Computed values

According to HSE06, SnCa5Br6 [C2/m] has a theoretical E_g of 1.9 eV.
When Ni3N (P6322) is measured, the band gap is 0 eV (metallic, no gap). According to r2SCAN, Ni3N [R-3c] has a theoretical E_g of 0.0 eV.
At the r2SCAN level, ScBe2F7 [R-3] shows a theoretical E_g of 7.6 eV.
According to PBE, Na2CO3 [Pmmn] has a theoretical E_g of 3.7 eV.
At the HSEsol level, ZnBaOTe [R3m] shows a theoretical E_g of 2.9 eV.
When CdO2H2 (P-3m1) is measured, the band gap is 4.45 eV (nanostructure, 40 nm, optical absorption). At the HSE06 level, CdO2H2 [Fdd2] shows a theoretical E_g of 3.2 eV.
According to HSE06, Sr3Sc2O5Cl2 [I4/mmm] has a theoretical E_g of 5.8 eV.
In experiments on SrAl2O4 (P21), the band gap is 6.5 eV. At the HSE06 level, SrAl2O4 [P6322] shows a theoretical E_g of 5.2 eV.
According to r2SCAN, MnLi2OSe [P4/mbm] has a theoretical E_g of 1.6 eV.
At the HSE06 level, BiAgSBr2 [Cmcm] shows a theoretical E_g of 1.3 eV.
At the HSE06 level, MoOBr4 [I4] shows a theoretical E_g of 1.2 eV.
According to r2SCAN+D4, La2CCl2 [R-3m] has a theoretical E_g of 0.7 eV.
According to HSE06, PbLi2F6 [Fddd] has a theoretical E_g of 5.5 eV.
Experiment gives TaLi3O4 (alloy, Fm-3m) a band gap of 4.65 eV. According to HSE06, TaLi3O4 [Pnma] has a theoretical E_g of 6.7 eV.
According to HSE06, Tl2PdBr5Cl [I4mm] has a theoretical E_g of 1.2 eV.
At the PBE level, Hf2VO6 [Fdd2] shows a theoretical E_g of 0.0 eV.
According to DD-r2SCANH with spin-orbit coupling, AgTl2AsS4 [I-42m] has a theoretical E_g of 1.7 eV.
In experiments on MnBr2 (P-3m1), the band gap is 5.1 eV (film, 2 layers, 1.7 K, scanning tunnelling spectroscopy). According to r2SCAN+U+rVV10, MnBr2 [P-31m] has a theoretical E_g of 3.1 eV.
At the HSE06 level, InAsS4 [I-4] shows a theoretical E_g of 3.0 eV.
According to HSE06, Al3Cu2AsSe4 [I-4m2] has a theoretical E_g of 1.8 eV.
At the HSE06 level, PdRb2BrF3 [Amm2] shows a theoretical E_g of 3.0 eV.
At the HSE06 level, Ba4Mg2Fe2O11 [Amm2] shows a theoretical E_g of 1.1 eV.
At the vdW-DF-cx level, PbLaO2(NO3) [Cm] shows a theoretical E_g of 2.2 eV.
Measurements on CsBr (Pm-3m) find a band gap of 7.3 eV. At the HSE06 level, rock-salt CsBr shows a theoretical E_g of 5.6 eV.